DFT results

Compound; Symmetry; Method; Remark; E_form [eV per atom]; experiment
Mg2Cd2TeSe3; No. 5; DFT (PBEsol); -; -0.81; -
SrCaBrCl3; No. 160; DFT (PBE); -; -2.37; -
TaW2MoS8; No. 1; PET-OMAD-S (machine-learned potential); doubtful: it includes the strain energy of another functional's geometry; -1.00; -
chalcopyrite LiInTe2; I-42d; DFT (r2SCAN); doubtful: it includes the strain energy of another functional's geometry; -0.78; -
NiSi2; No. 225; DFT (LDA); doubtful: it includes the strain energy of another functional's geometry; -0.36; formation enthalpy -87.7 kJ/mol (thermochemical value of Oelsen and Samson-Himmelstjerna)
Si5Ge4Sn; No. 160; DFT (r2SCAN); -; 0.07; -
BN; P-6m2; DFT (LDA); -; -1.73; BN (hexagonal, P63/mmc): formation enthalpy -254.4 kJ/mol, or -1.318 eV/atom (298 K)
Rb2PdAgF6; No. 139; DFT (r2SCAN); doubtful: it includes the strain energy of another functional's geometry; -2.11; -